Computed values

tetragonal URu₂Si₂ (space group I4/mmm, #139); PET-OMat, harmonic, on a structure that the potential relaxed and DFT didn't (remark: without LO-TO splitting); highest-frequency Γ mode without LO–TO splitting: 445 cm-1 [expt.: highest zone-centre phonon = 429.1 cm⁻¹ (body-centred tetragonal, single crystal, inelastic neutron scattering)]
rock-salt calcium monotelluride (space group Fm3̄m, #225); r2SCAN+D3; elastic constant C33: 97.4 GPa; elastic constant C44: 21.0 GPa; elastic constant C66: 21.0 GPa
bcc metallic lithium; revPBE+D3; average volume per atom: 17.4 Å³/atom [expt.: volume = 21.61 Å³/atom (293 K, diffraction)]
B2 PdAl (space group Pm3̄m, #221); B3LYP; average volume per atom: 14.7 Å³/atom
Ni3P (space group I-4); DFT (PBE); incompressibility: 202 GPa [expt.: bulk modulus = 195 GPa (schreibersite, 298 K, isothermal, 3rd-order Birch-Murnaghan fit, powder and single-crystal data combined, synchrotron XRD compression)]
tetragonal La₄InSbS₉ (space group P4₁2₁2, #92); DFT-LDA; average volume per atom: 23.5 Å³/atom [expt.: volume = 24.90 Å³/atom (293 K, diffraction)]
NaBO2 (space group R-3c); HSE06 hybrid DFT; lattice constant a: 11.879 Å; c lattice constant: 6.505 Å [expt.: a = 11.925, c = 6.439 Å (X-ray diffraction)]
MgAl2O4 spinel (space group Fd-3m); PBEsol, Reuss's bound at 300 K, on the crystal relaxed again in that; incompressibility: 182 GPa [expt.: bulk modulus = 195 GPa (spinel, 298 K)]
matlockite-type lead bromide fluoride; r2SCANh; average volume per atom: 22.4 Å³/atom [expt.: volume = 22.10 Å³/atom (diffraction)]
orthorhombic praseodymium scandium oxide; PBE+D3 (remark: 4f levels left out); calculated Eg (direct): 4.35 eV [expt.: band gap = 4.74 eV]
cubic Laves phase GdRh₂; DFT (PBEsol); magnetic moment: 2.34 μ_B/atom [expt.: saturation moment per atom = 2.343 μB (magnetisation in fields up to 50 kOe)]
CaMgSi (space group Pnma); r2SCAN meta-GGA; sound velocity, longitudinal: 7.09 km/s; shear sound velocity: 4.45 km/s; TD: 513 K